Relaxed structures from a DFT study of P on Te's site in As2Te3 (C2/m)

They can include metastable forms and reference structures, such as a clean host or a free molecule. Learned potentials proposed many of the starting structures, and made any amorphous part.

A periodic cell (As20PTe29, charge -1), relaxed in r2SCAN+rVV10 with forces of up to 0.12 eV/Å left:
50
Lattice="-0.8559 0 9.9521 7.3066 -10.0542 0.0239 7.3066 10.0542 0.0239" pbc="T T T"
Te 5.388 -6.03 0.369
Te 5.408 -2.015 0.37
Te 12.711 0 0.407
Te 5.409 2.015 0.368
Te 5.392 6.033 0.369
As 2.844 -1.805 1.244
As 2.844 1.805 1.245
As 10.161 0.002 1.383
As 10.198 -4.062 1.463
As 10.193 4.061 1.467
Te 7.479 -8.061 2.721
Te 7.475 8.065 2.717
Te 7.483 -4.059 2.758
Te 7.449 -0.002 2.758
Te 7.475 4.063 2.756
Te 3.717 -4.003 3.382
Te 10.937 -2.003 3.386
Te 3.669 0 3.384
Te 10.935 2.007 3.388
Te 3.725 4.007 3.388
As 8.537 -6.084 4.204
As 8.475 -2.023 4.233
As 1.185 -0.001 4.197
As 8.47 2.021 4.227
As 8.531 6.084 4.201
As 5.21 -5.989 5.73
As 5.206 5.99 5.725
As 5.265 -1.963 5.802
As 12.644 0.002 5.828
As 5.265 1.963 5.801
Te 10.069 -4.011 6.646
Te 2.769 -2.002 6.621
Te 10.143 0.003 6.573
Te 2.769 2.002 6.623
Te 10.068 4.013 6.646
Te 6.267 -4.013 7.225
Te 6.265 4.014 7.22
Te 6.305 -8.015 7.262
Te 6.314 -0.001 7.293
Te 6.304 8.017 7.259
As 3.574 -3.994 8.584
As 10.893 -2.024 8.582
As 3.45 -0.001 8.632
As 10.888 2.026 8.582
As 3.575 3.993 8.584
Te 8.361 -6.091 9.628
Te 8.368 -2.043 9.616
Te 8.363 2.043 9.615
Te 8.36 6.091 9.63
P 1.341 0.001 9.701

A periodic cell (As20PTe29, charge +1), relaxed in r2SCAN+rVV10 with forces of up to 0.13 eV/Å left:
50
Lattice="-0.8559 0 9.9521 7.3066 -10.0542 0.0239 7.3066 10.0542 0.0239" pbc="T T T"
P 2.204 -0.002 0.043
Te 5.379 -6.03 0.33
Te 5.381 6.029 0.332
Te 5.347 -1.991 0.45
Te 5.347 1.992 0.453
As 9.745 -0.001 1.055
As 2.775 -1.919 1.481
As 2.774 1.918 1.477
As 10.211 -4.056 1.562
As 10.209 4.055 1.565
Te 7.416 -8.059 2.613
Te 7.419 8.06 2.617
Te 7.729 -0.001 2.742
Te 7.551 -4.046 2.871
Te 7.551 4.05 2.873
Te 11.098 -2.043 3.317
Te 11.098 2.04 3.318
Te 3.707 -4.006 3.468
Te 3.704 4.007 3.468
Te 3.505 0.003 3.568
As 0.972 0.002 4.162
As 8.481 -6.092 4.268
As 8.485 6.092 4.271
As 8.743 -2.037 4.355
As 8.742 2.034 4.354
As 5.048 -5.903 5.465
As 5.05 5.903 5.47
As 12.463 -0.001 5.715
As 5.292 -1.95 5.891
As 5.292 1.952 5.894
Te 9.976 -0.001 6.478
Te 9.996 -4.003 6.663
Te 2.771 -2.003 6.678
Te 2.771 2.006 6.679
Te 9.992 4.006 6.661
Te 6.09 -7.972 7.149
Te 6.201 -4.08 7.149
Te 6.202 4.081 7.152
Te 6.093 7.974 7.152
Te 6.226 0 7.522
As 10.891 -2.226 8.486
As 10.889 2.228 8.484
As 3.517 -0.001 8.611
As 3.541 -3.858 8.677
As 3.541 3.859 8.677
Te 8.182 -2.17 9.601
Te 8.181 2.171 9.607
Te 8.302 -6.173 9.688
Te 13.547 0.001 9.713
Te 8.305 6.169 9.692

A periodic cell (As20PTe29, charge +3), relaxed in r2SCAN+rVV10:
50
Lattice="-0.8559 0 9.9521 7.3066 -10.0542 0.0239 7.3066 10.0542 0.0239" pbc="T T T"
Te 5.31 6.079 0.211
Te 12.606 -0.071 0.262
Te 5.446 -6.207 0.354
Te 5.652 -2.143 0.625
Te 5.602 2.364 0.649
As 10.049 -0.035 1.31
As 10.021 -3.94 1.361
As 3.033 -1.934 1.384
As 2.991 2.218 1.495
As 10.243 3.885 1.51
Te 7.625 7.987 2.6
Te 7.564 -8.074 2.71
Te 7.439 0.028 2.74
Te 7.488 -4.058 2.821
Te 7.528 4.099 2.867
Te 10.941 -2.014 3.268
Te 10.938 2.033 3.312
Te 3.875 -4.047 3.408
Te 3.76 -0.081 3.409
Te 3.677 4.005 3.396
As 8.49 -1.964 4.218
As 1.24 -0.04 4.156
As 8.486 -6.107 4.323
As 8.445 1.976 4.279
As 8.65 6.142 4.252
As 5.265 -5.991 5.588
As 4.977 1.838 5.621
As 5.183 5.904 5.632
As 12.519 -0.018 5.693
As 4.826 -2.072 6.027
Te 10.003 -4.151 6.526
Te 9.995 0.029 6.474
Te 2.483 1.685 6.581
Te 10.167 4.135 6.651
Te 6.321 -0.143 6.854
Te 6.42 -3.978 6.952
Te 6.136 3.844 7.058
Te 6.234 -8.114 7.162
Te 6.066 8 7.205
Te 2.054 -1.187 7.59
As 10.796 -1.994 8.514
As 10.843 1.935 8.469
As 3.539 4.133 8.545
As 3.814 -4.244 8.653
As 4.07 0.086 9.242
Te 8.582 6.295 9.304
Te 8.326 -6.107 9.644
Te 8.203 -2.016 9.59
Te 8.328 2.055 9.582
P 1.804 0.003 9.864

A periodic cell (As20PTe29, atomic moments summing to 0.5 μB), relaxed in r2SCAN+rVV10:
50
Lattice="-0.8559 0 9.9521 7.3066 -10.0542 0.0239 7.3066 10.0542 0.0239" pbc="T T T"
P 2.217 -0.001 0.028
Te 5.36 -6.04 0.353
Te 5.366 -1.998 0.443
Te 5.365 2 0.445
Te 5.363 6.04 0.35
As 10.133 -0.002 1.083
As 2.779 -1.917 1.461
As 2.78 1.918 1.458
As 10.174 -3.996 1.56
As 10.17 3.994 1.562
Te 7.406 -8.054 2.6
Te 7.405 8.06 2.599
Te 7.511 -4.021 2.829
Te 7.572 -0.002 2.763
Te 7.51 4.024 2.835
Te 11.001 -1.995 3.305
Te 10.998 1.994 3.306
Te 3.681 -4.037 3.496
Te 3.682 4.036 3.497
Te 3.518 0.002 3.566
As 0.981 0.002 4.135
As 8.459 -6.059 4.245
As 8.46 6.064 4.245
As 8.596 -1.937 4.318
As 8.594 1.931 4.321
As 5.117 -5.895 5.515
As 5.12 5.897 5.52
As 12.47 0 5.738
As 5.292 -1.965 5.871
As 5.292 1.964 5.872
Te 9.947 0 6.462
Te 10.052 -4.003 6.672
Te 2.783 -2.008 6.673
Te 2.784 2.008 6.672
Te 10.048 4.004 6.671
Te 6.134 -8.003 7.168
Te 6.233 -4.064 7.165
Te 6.233 4.064 7.167
Te 6.137 8.007 7.173
Te 6.238 -0.001 7.481
As 10.857 -2.219 8.524
As 10.858 2.222 8.524
As 3.541 -0.002 8.6
As 3.526 -3.889 8.669
As 3.528 3.888 8.665
Te 8.28 -2.102 9.633
Te 8.281 2.102 9.636
Te 8.289 -6.181 9.663
Te 8.289 6.178 9.666
Te 13.524 0.002 9.766

A periodic cell (As20PTe29, charge +2, atomic moments summing to 0.6 μB), relaxed in r2SCAN+rVV10:
50
Lattice="-0.8559 0 9.9521 7.3066 -10.0542 0.0239 7.3066 10.0542 0.0239" pbc="T T T"
Te 5.366 -6.024 0.331
Te 5.365 6.025 0.326
Te 5.381 -1.986 0.458
Te 5.381 1.988 0.458
As 9.795 0 1.055
As 2.784 -1.882 1.432
As 2.783 1.883 1.432
As 10.205 -4.089 1.596
As 10.202 4.088 1.599
Te 7.413 -8.069 2.591
Te 7.414 8.069 2.591
Te 7.775 -0.001 2.739
Te 7.562 -4.041 2.913
Te 7.561 4.042 2.911
Te 11.137 -2.05 3.319
Te 11.133 2.052 3.321
Te 3.702 -3.984 3.501
Te 3.705 3.983 3.499
Te 3.475 0.001 3.558
As 0.932 0 4.158
As 8.487 -6.117 4.265
As 8.483 6.116 4.267
As 8.779 -2.022 4.383
As 8.775 2.018 4.382
As 5.062 -5.948 5.491
As 5.059 5.95 5.489
As 12.413 0.001 5.748
As 5.318 -1.967 5.862
As 5.314 1.968 5.863
Te 9.917 0.001 6.517
Te 9.984 -4.019 6.66
Te 2.798 -1.993 6.668
Te 2.795 1.996 6.666
Te 9.986 4.018 6.662
Te 6.205 -4.09 7.149
Te 6.199 4.091 7.148
Te 6.094 -8.004 7.17
Te 6.095 8.008 7.17
Te 6.248 0 7.468
As 10.823 -2.238 8.502
As 10.829 2.242 8.507
As 3.596 0 8.563
As 3.569 -3.866 8.678
As 3.571 3.865 8.677
Te 8.164 -2.184 9.649
Te 8.167 2.184 9.649
Te 8.326 -6.163 9.698
Te 8.326 6.162 9.699
Te 13.533 0.002 9.75
P 1.356 0 9.934

A periodic cell (As20PTe29, charge -1), relaxed in r2SCAN+rVV10 with forces of up to 0.12 eV/Å left:
50
Lattice="-0.8559 0 9.9521 7.3066 -10.0542 0.0239 7.3066 10.0542 0.0239" pbc="T T T"
Te 5.36 -5.963 0.344
Te 5.358 -1.964 0.425
Te 12.762 0.001 0.368
Te 5.361 1.963 0.428
Te 5.364 5.964 0.35
As 10.121 4.071 1.347
As 10.126 -4.078 1.354
As 10.265 -0.004 1.473
As 2.893 -1.792 1.589
As 2.892 1.797 1.588
Te 7.455 -8.041 2.732
Te 7.456 8.043 2.736
Te 7.48 -3.998 2.764
Te 7.556 -0.004 2.76
Te 7.478 3.997 2.759
P 3.401 0.001 3.174
Te 3.641 -3.961 3.391
Te 11.021 -2.036 3.4
Te 11.018 2.032 3.398
Te 3.638 3.959 3.393
As 8.46 -6.046 4.211
As 8.561 -2.008 4.248
As 1.297 0 4.156
As 8.558 2.006 4.243
As 8.464 6.041 4.209
As 12.553 -0.002 5.748
As 5.295 -5.971 5.77
As 5.284 -1.991 5.756
As 5.295 1.994 5.768
As 5.313 5.97 5.781
Te 2.794 -1.968 6.549
Te 10.148 -4.057 6.613
Te 10.098 -0.003 6.644
Te 2.802 1.972 6.551
Te 10.132 4.054 6.613
Te 6.295 -8.035 7.191
Te 6.303 8.038 7.2
Te 6.322 -3.982 7.273
Te 6.277 -0.005 7.261
Te 6.335 3.984 7.291
As 3.509 -3.964 8.605
As 10.925 -2.046 8.586
As 3.535 0 8.582
As 10.926 2.042 8.584
As 3.517 3.96 8.612
Te 8.303 -6.048 9.609
Te 8.402 -1.999 9.645
Te 1.014 0.002 9.595
Te 8.402 1.992 9.646
Te 8.299 6.044 9.608

A periodic cell (As20PTe29, charge +1), relaxed in r2SCAN+rVV10 with forces of up to 0.11 eV/Å left:
50
Lattice="-0.8559 0 9.9521 7.3066 -10.0542 0.0239 7.3066 10.0542 0.0239" pbc="T T T"
Te 5.397 -6 0.256
Te 12.707 -0.043 0.347
Te 5.535 -2.09 0.363
Te 5.424 6.042 0.426
Te 5.303 1.995 0.526
As 2.677 1.866 1.221
As 10.158 -4.087 1.276
As 3.015 -2.069 1.359
As 10.204 -0.076 1.536
As 10.227 4.015 1.504
Te 7.118 -8.008 2.383
Te 7.377 -4.028 2.621
Te 7.52 -0.013 2.827
Te 7.602 8.169 2.818
Te 7.574 4.094 2.916
Te 3.773 -3.948 3.4
Te 10.936 -2.12 3.417
P 3.208 0.831 3.399
Te 11.033 1.993 3.448
Te 3.294 3.432 3.697
As 7.958 -6.173 4.075
As 0.994 0.349 4.079
As 8.471 -2.083 4.244
As 8.555 2.006 4.312
As 8.644 6.123 4.366
As 5.136 -6.055 5.673
As 5.364 -1.955 5.719
As 12.487 0.008 5.745
As 5.539 5.986 5.814
As 5.467 2.004 5.923
Te 10.349 -4.146 6.505
Te 2.893 -1.849 6.503
Te 9.991 4.073 6.643
Te 10.035 -0.067 6.673
Te 2.957 1.96 6.78
Te 6.278 -4.032 7.131
Te 6.171 -8.037 7.184
Te 6.332 8.101 7.259
Te 6.399 -0.028 7.38
Te 6.442 3.998 7.447
As 3.643 -3.997 8.465
As 10.976 -2.077 8.547
As 3.693 0.003 8.588
As 10.851 1.966 8.636
As 3.621 3.972 8.59
Te 8.331 -5.917 9.346
Te 1.087 -0.107 9.446
Te 8.433 -2.072 9.677
Te 8.437 6.091 9.728
Te 8.343 2.011 9.781

A periodic cell (As20PTe29, charge -1), relaxed in r2SCAN+rVV10:
50
Lattice="-0.8559 0 9.9521 7.3066 -10.0542 0.0239 7.3066 10.0542 0.0239" pbc="T T T"
Te 5.425 -2.004 0.345
Te 5.423 2.003 0.347
Te 5.406 -6.011 0.364
Te 12.702 -0.001 0.414
Te 5.406 6.006 0.365
As 2.848 -1.943 1.304
As 2.846 1.939 1.303
As 10.152 -0.002 1.396
As 10.201 -4.056 1.453
As 10.201 4.057 1.45
Te 7.447 -8.033 2.732
Te 7.451 0.001 2.695
Te 7.448 8.029 2.733
Te 7.479 -4.051 2.777
Te 7.481 4.047 2.779
Te 3.631 -0.001 3.35
Te 3.686 -4.021 3.389
Te 10.934 -2.007 3.422
Te 10.938 2.003 3.42
Te 3.682 4.016 3.39
As 8.515 -6.066 4.234
As 8.459 -1.999 4.218
As 1.153 -0.003 4.164
As 8.463 1.996 4.22
As 8.52 6.06 4.235
As 5.278 -5.965 5.777
As 12.53 -0.001 5.807
As 5.279 5.961 5.776
As 5.351 -1.771 5.873
As 5.35 1.772 5.875
Te 10.117 -4.029 6.63
Te 2.818 -1.985 6.574
Te 2.817 1.983 6.576
Te 10.116 4.027 6.631
Te 10.074 -0.003 6.671
Te 6.253 -8.024 7.244
Te 6.253 8.017 7.243
Te 6.295 -3.94 7.261
P 6.004 -0.001 7.326
Te 6.296 3.937 7.263
As 3.592 -3.978 8.526
As 3.822 0.001 8.49
As 3.591 3.975 8.526
As 10.885 -2.025 8.611
As 10.884 2.022 8.61
Te 8.368 -6.042 9.605
Te 8.344 -2.019 9.632
Te 1.048 -0.003 9.57
Te 8.344 2.015 9.633
Te 8.368 6.04 9.603

A periodic cell (As20PTe29, charge +1), relaxed in r2SCAN+rVV10 with forces of up to 0.10 eV/Å left:
50
Lattice="-0.8559 0 9.9521 7.3066 -10.0542 0.0239 7.3066 10.0542 0.0239" pbc="T T T"
Te 5.412 -6.028 0.355
Te 5.385 -1.983 0.45
Te 12.577 0.001 0.383
Te 5.386 1.983 0.449
Te 5.411 6.026 0.358
As 10.178 -4.027 1.399
As 2.862 -2.06 1.437
As 10.127 -0.003 1.359
As 2.863 2.058 1.439
As 10.18 4.025 1.4
Te 7.423 -8.042 2.667
Te 7.42 8.042 2.667
Te 7.5 -4.02 2.824
Te 7.507 4.016 2.83
Te 3.636 -4.038 3.364
Te 11.021 -2.028 3.372
Te 3.535 -0.001 3.428
Te 11.032 2.024 3.369
Te 3.633 4.036 3.362
Te 7.239 0.001 3.709
As 8.436 -6.087 4.203
As 1.057 -0.002 4.173
As 8.44 6.086 4.203
As 8.722 -2.289 4.513
As 8.737 2.286 4.516
As 5.189 -1.999 5.575
As 5.192 2.001 5.573
As 5.327 -5.985 5.809
As 12.627 0 5.778
As 5.328 5.983 5.809
P 6.456 0.002 6.143
Te 10.117 -4.101 6.614
Te 2.802 -1.969 6.619
Te 10.165 0 6.568
Te 2.804 1.968 6.618
Te 10.116 4.1 6.612
Te 6.286 -3.928 7.241
Te 6.289 3.926 7.24
Te 6.281 -8.023 7.285
Te 6.279 8.017 7.285
As 10.857 -2.061 8.547
As 10.854 2.058 8.545
As 3.641 -3.917 8.621
As 3.506 0.001 8.612
As 3.639 3.917 8.62
Te 8.372 -6.057 9.616
Te 8.339 -2.019 9.566
Te 1.082 -0.002 9.616
Te 8.339 2.016 9.567
Te 8.374 6.051 9.618

A periodic cell (As40PTe59, charge +2, atomic moments summing to 0.6 μB), relaxed in r2SCAN+rVV10:
100
Lattice="-14.6132 0 -0.0479 -6.4507 10.0542 -9.9761 -6.4507 -10.0542 -9.9761" pbc="T T T"
Te -14.828 0.003 -19.666
As -17.372 0.015 -18.603
Te -12.641 2.004 -17.156
Te -12.641 -2.002 -17.147
Te -19.953 0.014 -17.099
Te -16.443 -2.023 -16.694
Te -23.767 -0.003 -16.673
Te -16.445 2.033 -16.698
As -11.559 -3.986 -15.607
As -18.842 -1.957 -15.602
As -11.597 0.004 -15.618
As -18.855 1.995 -15.609
As -11.566 3.988 -15.606
As -15.066 4.093 -14.493
As -15.096 -4.1 -14.424
As -22.421 -2.047 -14.409
As -15.137 0.005 -14.439
As -22.413 2.022 -14.39
Te -17.602 0.012 -13.483
Te -10.258 -6.021 -13.391
Te -10.26 6.027 -13.402
Te -17.491 -3.96 -13.285
Te -10.252 -2.011 -13.347
Te -10.246 2.014 -13.342
Te -17.437 3.948 -13.28
Te -14.044 2.02 -12.95
Te -13.988 -6.03 -12.891
Te -21.33 -4.022 -12.907
Te -14.042 -1.965 -12.892
Te -21.34 4.013 -12.906
Te -13.969 6.016 -12.906
Te -21.402 -0.012 -12.829
As -16.697 -2.181 -11.466
As -9.317 -0.004 -11.517
As -16.55 2.152 -11.501
As -9.317 -8.028 -11.394
As -16.586 -6.115 -11.359
As -9.305 -3.983 -11.354
As -9.299 3.974 -11.351
As -16.564 6.087 -11.366
As -9.322 8.037 -11.405
Te -19.192 2.076 -10.375
Te -11.869 -8.006 -10.333
Te -19.142 -6.02 -10.336
Te -11.879 -3.918 -10.342
Te -19.235 -2.07 -10.346
Te -11.875 3.925 -10.34
Te -19.129 6.015 -10.348
Te -11.876 8.025 -10.341
Te -13.969 -0.075 -10.187
P -11.511 -0.007 -10.061
Te -15.639 -8.075 -9.677
Te -8.359 -6.011 -9.67
Te -15.652 -3.988 -9.69
Te -8.35 -1.995 -9.684
Te -8.348 1.992 -9.685
Te -15.616 3.992 -9.691
Te -8.364 6.025 -9.678
Te -15.637 8.071 -9.677
As -18.358 0.034 -8.714
As -10.909 1.911 -8.661
As -18.212 -8.068 -8.621
As -10.918 -5.994 -8.586
As -18.182 -4.053 -8.561
As -10.899 -1.911 -8.637
As -18.179 4.045 -8.604
As -10.922 6.044 -8.602
As -18.199 8.067 -8.609
Te -13.511 -6 -7.186
Te -5.925 0.007 -7.211
Te -13.497 1.928 -7.188
Te -13.515 6.022 -7.188
Te -6.131 -4.018 -7.065
Te -13.486 -1.968 -7.135
Te -6.133 4.039 -7.098
Te -17.278 -6.066 -6.69
Te -17.183 -2.042 -6.655
Te -17.215 2.03 -6.662
Te -17.269 6.056 -6.677
Te -9.986 -4.045 -6.594
Te -9.916 0.007 -6.606
Te -9.995 4.05 -6.603
As -12.466 -4.003 -5.672
As -12.485 4.001 -5.729
As -12.369 -0.002 -5.611
As -4.919 -2.103 -5.468
As -4.969 2.116 -5.508
As -15.966 -4.008 -4.471
As -15.964 4.003 -4.45
As -8.626 -2.038 -4.433
As -15.945 -0.002 -4.425
As -8.636 2.001 -4.418
Te -11.057 -2.055 -3.372
Te -3.779 0.012 -3.375
Te -11.064 2.045 -3.367
Te -14.887 -2.031 -2.929
Te -7.534 -0.011 -2.949
Te -14.877 2.022 -2.919
As -10.16 -0.016 -1.47
Te -12.698 -0.01 -0.41

A periodic cell (As40PTe59, charge -1), relaxed in r2SCAN+rVV10:
100
Lattice="-14.6132 0 -0.0479 -6.4507 10.0542 -9.9761 -6.4507 -10.0542 -9.9761" pbc="T T T"
Te -14.827 0.002 -19.642
As -17.375 0.006 -18.582
Te -12.645 -2.012 -17.094
Te -19.971 0.003 -17.105
Te -12.646 2.02 -17.092
Te -16.442 -2.013 -16.638
Te -23.738 0.001 -16.637
Te -16.446 2.018 -16.64
As -11.555 -4.019 -15.575
As -18.877 -2.012 -15.595
As -11.571 0.004 -15.578
As -18.878 2.02 -15.596
As -11.555 4.028 -15.573
As -15.147 -4.064 -14.457
As -22.419 -1.981 -14.359
As -15.063 -0.004 -14.367
As -22.415 1.973 -14.361
As -15.134 4.046 -14.441
Te -17.556 -4.019 -13.361
Te -17.532 0 -13.381
Te -17.55 4.018 -13.361
Te -10.247 -6.019 -13.338
Te -10.274 -2.005 -13.319
Te -10.269 2.005 -13.321
Te -10.244 6.017 -13.337
Te -14.024 -6.024 -12.903
Te -21.33 -4.005 -12.879
Te -14.011 -2.013 -12.879
Te -21.315 -0.005 -12.865
Te -14.007 2.008 -12.878
Te -21.325 3.999 -12.883
Te -14.021 6.017 -12.894
As -9.34 -8.026 -11.387
As -16.621 -6.035 -11.431
As -9.33 -3.987 -11.371
As -16.596 -2.018 -11.44
As -16.598 2.013 -11.436
As -9.326 3.978 -11.373
As -16.621 6.029 -11.43
As -9.338 8.018 -11.386
As -9.48 -0.004 -11.324
Te -11.872 -8.014 -10.311
Te -19.16 -6.03 -10.346
Te -11.87 -3.953 -10.325
Te -19.143 -2.002 -10.345
Te -19.141 1.999 -10.343
Te -11.865 3.949 -10.325
Te -19.159 6.026 -10.344
Te -11.869 8.006 -10.306
P -11.614 -0.002 -10.211
Te -15.656 -8.036 -9.683
Te -8.358 -6.015 -9.658
Te -15.65 -4.016 -9.694
Te -8.343 -1.994 -9.659
Te -15.61 0.003 -9.693
Te -8.343 1.995 -9.66
Te -15.648 4.024 -9.692
Te -8.352 6.018 -9.658
Te -15.654 8.041 -9.681
As -10.938 -1.799 -8.727
As -10.941 1.798 -8.733
As -18.196 -8.036 -8.607
As -10.88 -5.977 -8.551
As -18.185 -4.012 -8.615
As -18.148 0.002 -8.617
As -18.182 4.021 -8.611
As -18.194 8.043 -8.606
As -10.873 5.986 -8.548
Te -13.497 -6.003 -7.123
Te -6.185 -4.013 -7.107
Te -13.5 -1.98 -7.144
Te -6.167 0.002 -7.101
Te -13.499 1.989 -7.14
Te -6.185 4.018 -7.109
Te -13.491 6.009 -7.122
Te -17.276 -6.035 -6.667
Te -17.257 -2.018 -6.659
Te -17.255 2.017 -6.659
Te -17.276 6.037 -6.668
Te -9.939 -4.009 -6.616
Te -9.946 -0.004 -6.618
Te -9.933 4.006 -6.608
As -12.395 -3.98 -5.633
As -5.089 -2.006 -5.587
As -12.406 0.004 -5.624
As -5.087 2.013 -5.588
As -12.392 3.988 -5.627
As -15.959 -4.041 -4.421
As -8.653 -2.017 -4.423
As -15.965 -0.004 -4.426
As -8.652 2.004 -4.424
As -15.961 4.033 -4.42
Te -11.091 -2.011 -3.383
Te -3.797 -0.001 -3.363
Te -11.09 2.008 -3.382
Te -14.881 -2.021 -2.913
Te -7.559 -0.006 -2.897
Te -14.883 2.015 -2.913
As -10.164 -0.005 -1.44
Te -12.711 -0.002 -0.371

A periodic cell (As40PTe59, charge +1), relaxed in r2SCAN+rVV10:
100
Lattice="-14.6132 0 -0.0479 -6.4507 10.0542 -9.9761 -6.4507 -10.0542 -9.9761" pbc="T T T"
Te -14.818 0.002 -19.693
As -17.353 0.012 -18.607
Te -12.631 -2.011 -17.174
Te -12.634 2.011 -17.176
Te -19.934 0.005 -17.085
Te -16.404 -2.02 -16.682
Te -23.748 0.002 -16.698
Te -16.411 2.031 -16.693
As -11.547 -4 -15.628
As -18.815 -1.971 -15.588
As -11.586 0.002 -15.647
As -18.823 1.986 -15.599
As -11.551 4.002 -15.63
As -15.044 -4.1 -14.499
As -15.083 -0.004 -14.456
As -15.016 4.091 -14.477
As -22.424 -2.034 -14.421
As -22.424 2.033 -14.421
Te -17.535 0.002 -13.461
Te -10.26 -6.023 -13.428
Te -10.273 -2.019 -13.378
Te -10.273 2.019 -13.378
Te -10.259 6.025 -13.439
Te -17.408 -3.939 -13.291
Te -17.385 3.935 -13.286
Te -13.95 -6.043 -12.934
Te -21.334 -4.012 -12.93
Te -14.013 -2.025 -12.931
Te -14.001 2.015 -12.915
Te -21.331 4.014 -12.934
Te -13.939 6.041 -12.92
Te -21.448 0.002 -12.82
As -16.484 -2.129 -11.503
As -9.404 -0.003 -11.533
As -16.469 2.127 -11.494
As -9.319 -8.016 -11.419
As -16.548 -6.089 -11.399
As -9.312 -3.97 -11.375
As -9.312 3.965 -11.372
As -16.543 6.084 -11.393
As -9.323 8.022 -11.417
Te -19.109 -6.012 -10.381
Te -11.882 -3.945 -10.368
Te -19.161 -2.055 -10.4
Te -19.158 2.06 -10.4
Te -11.881 3.949 -10.365
Te -19.104 6.011 -10.383
Te -11.858 -8.02 -10.344
Te -11.856 8.019 -10.337
Te -14.133 0 -10.07
P -11.616 -0.004 -10.094
Te -15.625 -8.074 -9.696
Te -8.355 -5.997 -9.691
Te -15.591 -4.013 -9.707
Te -8.379 -1.978 -9.706
Te -8.382 1.981 -9.706
Te -15.588 4.016 -9.695
Te -8.352 6.004 -9.697
Te -15.623 8.078 -9.691
As -18.338 0.007 -8.751
As -10.947 -1.885 -8.674
As -10.949 1.879 -8.679
As -18.184 -8.056 -8.642
As -10.9 -5.993 -8.588
As -18.151 -4.021 -8.62
As -18.153 4.028 -8.623
As -10.895 6.001 -8.581
As -18.181 8.063 -8.637
Te -13.495 -6.025 -7.166
Te -13.502 -1.975 -7.174
Te -5.903 0.003 -7.231
Te -13.501 1.979 -7.167
Te -13.485 6.029 -7.152
Te -6.118 -4.01 -7.108
Te -6.118 4.015 -7.113
Te -17.251 -6.061 -6.701
Te -17.16 -2.036 -6.664
Te -9.938 -0.001 -6.66
Te -17.16 2.041 -6.664
Te -17.246 6.064 -6.699
Te -9.976 -4.033 -6.631
Te -9.968 4.026 -6.629
As -12.451 -3.997 -5.685
As -12.442 3.997 -5.678
As -12.392 0.001 -5.633
As -4.915 -2.11 -5.487
As -4.923 2.106 -5.505
As -15.955 -4 -4.509
As -8.622 -2.034 -4.478
As -15.925 -0.001 -4.456
As -8.627 2.025 -4.482
As -15.961 4.001 -4.507
Te -11.049 -2.056 -3.402
Te -3.765 0.002 -3.402
Te -11.055 2.048 -3.403
Te -14.867 -2.035 -2.952
Te -7.518 -0.002 -3.006
Te -14.868 2.034 -2.952
As -10.144 -0.005 -1.503
Te -12.68 -0.004 -0.441
